Simulation summary

Q: What does PET-OMAD-S (machine-learned potential) give for tetragonal zirconium(IV) oxide?
A: The G_Hill is 80.47 GPa, the aggregate Young's modulus Y (VRH) is 210.5 GPa, the stiffness matrix element C11 is 362.0 GPa, the stiffness matrix element C12 is 207.0 GPa, the stiffness matrix element C13 is 64.38 GPa and the stiffness matrix element C33 is 296.7 GPa.
As measured, it has a Young's modulus of 210 GPa (tetragonal, ceramic, Y2O3-stabilised (Y-TZP)). As measured, ZrO2 (monoclinic, P21/c) has a shear modulus of 96.5 GPa.

Task: estimate the PET-OMAD-S (machine-learned potential) result for α-germanium(II) telluride (R3m).
Answer: G_Hill 27.26 GPa, aggregate Young's modulus Y (VRH) 66.71 GPa, stiffness matrix element C11 88.04 GPa, stiffness matrix element C12 20.23 GPa, stiffness matrix element C13 27.88 GPa and stiffness matrix element C33 46.52 GPa
Experiment gives it a shear modulus of 20 GPa (resonant ultrasound spectroscopy at room temperature) and a Young's modulus of 58.5 GPa (rhombohedral, ceramic, 300 K, derived from ultrasonic sound velocities).

Task: estimate the PBE result for ordered Sn0.5Ge0.25Si0.25 (P3m1) (remark: doubtful).
Answer: G_Hill 31.61 GPa, aggregate Young's modulus Y (VRH) 78.27 GPa, stiffness matrix element C11 96.07 GPa, stiffness matrix element C12 30.02 GPa, stiffness matrix element C13 20.94 GPa and stiffness matrix element C33 112.7 GPa

Q: What does SevenNet-0 (machine-learned potential) give for rock-salt columbium carbide?
A: The G_Hill is 135.8 GPa, the aggregate Young's modulus Y (VRH) is 353.2 GPa, the stiffness matrix element C11 is 591.3 GPa, the stiffness matrix element C12 is 147.6 GPa and the stiffness matrix element C44 is 96.62 GPa.
When it is measured, the shear modulus is 167 GPa (average shear modulus), the Young's modulus is 580 GPa, the C11 is 620 GPa (rock salt, single crystal), the C12 is 200 GPa (rock salt, single crystal) and the C44 is 150 GPa (rock salt, single crystal).

Q: What does PET-OMAD-S (machine-learned potential) give for BaSrAsI (R3m)?
A: The G_Hill is 14.28 GPa, the aggregate Young's modulus Y (VRH) is 35.99 GPa, the stiffness matrix element C11 is 48.04 GPa, the stiffness matrix element C12 is 14.14 GPa, the stiffness matrix element C13 is 16.79 GPa and the stiffness matrix element C33 is 35.38 GPa.

Task: estimate the MACE-MPA-0 (machine-learned potential) result for AgSn2 (Fm-3m).
Answer: G_Hill 9.53 GPa, aggregate Young's modulus Y (VRH) 26.92 GPa, stiffness matrix element C11 71.58 GPa, stiffness matrix element C12 41.05 GPa, stiffness matrix element C44 6.88 GPa and νH 0.412

Q: What does PET-OMat-S (machine-learned potential) give for Li3Ti2Ir3B (R3m)?
A: The G_Hill is 56.63 GPa, the aggregate Young's modulus Y (VRH) is 149.8 GPa, the stiffness matrix element C11 is 289.5 GPa, the stiffness matrix element C12 is 102.0 GPa, the stiffness matrix element C13 is 78.33 GPa and the stiffness matrix element C33 is 199.1 GPa.

Q: What does CHGNet 0.3.0 (machine-learned potential) give for Nb (Im-3m)?
A: The G_Hill is 9.62 GPa, the aggregate Young's modulus Y (VRH) is 28.18 GPa, the stiffness matrix element C11 is 163.5 GPa, the stiffness matrix element C12 is 116.0 GPa, the stiffness matrix element C44 is 4.71 GPa and the νH is 0.464.
Experimentally, it has a shear modulus of 38 GPa (annealed), a Young's modulus of 103.4 GPa (298 K), a C11 of 246 GPa (single crystal, 298 K, adiabatic), a C12 of 134.7 GPa (bcc, single crystal), a C44 of 28.73 GPa (bcc, single crystal, 300 K, adiabatic) and a Poisson's ratio of 0.399 (bcc).

Task: estimate the PET-OMat-S (machine-learned potential) result for NiCu4Al2 (R3m).
Answer: G_Hill 44.23 GPa, aggregate Young's modulus Y (VRH) 118.9 GPa, stiffness matrix element C11 186.3 GPa, stiffness matrix element C12 94.93 GPa, stiffness matrix element C13 84.46 GPa and stiffness matrix element C33 247.2 GPa

Task: estimate the optB88-vdW result for AlBP2 (R3m).
Answer: G_Hill 70.79 GPa, aggregate Young's modulus Y (VRH) 172.0 GPa, stiffness matrix element C11 188.3 GPa, stiffness matrix element C12 44.45 GPa and stiffness matrix element C13 46.57 GPa

Task: estimate the WC result for wurtzite InP (P63mc).
Answer: G_Hill 31.99 GPa, aggregate Young's modulus Y (VRH) 82.96 GPa, stiffness matrix element C11 114.1 GPa, stiffness matrix element C12 50.08 GPa and stiffness matrix element C13 37.70 GPa
In experiments on InP (F-43m), the Young's modulus is 89 GPa. In experiments on InP (zincblende, F-43m), the shear modulus is 36.5 GPa (isotropic polycrystal average).

Task: estimate the MACE-MPA-0 (machine-learned potential) result for HfSiC2 (P3m1) (remark: doubtful: it relaxed to a cell whose proportions differ from the given one's by over 8%).
Answer: G_Hill 51.35 GPa, aggregate Young's modulus Y (VRH) 139.3 GPa, stiffness matrix element C11 260.8 GPa, stiffness matrix element C12 154.5 GPa, stiffness matrix element C13 118.8 GPa and stiffness matrix element C33 186.7 GPa

Task: estimate the PET-MAD-S 1.6 (machine-learned potential) result for GaScNAs (P3m1).
Answer: G_Hill 41.00 GPa, aggregate Young's modulus Y (VRH) 107.3 GPa, stiffness matrix element C11 172.2 GPa, stiffness matrix element C12 79.42 GPa, stiffness matrix element C13 51.19 GPa and stiffness matrix element C33 141.8 GPa

Task: estimate the SevenNet-l3i5 (machine-learned potential) result for ZrTa2NbN4 (Cmmm).
Answer: G_Hill 64.15 GPa, aggregate Young's modulus Y (VRH) 179.9 GPa, νH 0.402, polycrystalline P-wave velocity 5.923 km/s, transverse wave speed cT in a polycrystalline solid 2.393 km/s and θD from elastic constants 361.1 K

Task: estimate the PET-MAD-S 1.6+D3(BJ) (machine-learned potential) result for wurtzite mercury(II) telluride.
Answer: G_Hill 13.09 GPa, aggregate Young's modulus Y (VRH) 35.57 GPa, stiffness matrix element C11 60.55 GPa, stiffness matrix element C12 36.32 GPa, stiffness matrix element C13 27.02 GPa and stiffness matrix element C33 76.19 GPa
When HgTe (F-43m) is measured, the shear modulus is 14.6 GPa (290 K, Hill average from single-crystal stiffnesses) and the Young's modulus is 39.4 GPa (290 K, Hill average from single-crystal stiffnesses).

Q: What does PET-OMat-S+D3(BJ) (machine-learned potential) give for magnesium tin nitride (MgSnN2) (P3m1) (on the lattice of MgGeN2)?
A: The G_Hill is 47.74 GPa, the aggregate Young's modulus Y (VRH) is 134.0 GPa, the stiffness matrix element C11 is 324.8 GPa, the stiffness matrix element C12 is 212.2 GPa, the stiffness matrix element C13 is 171.2 GPa and the stiffness matrix element C33 is 325.9 GPa.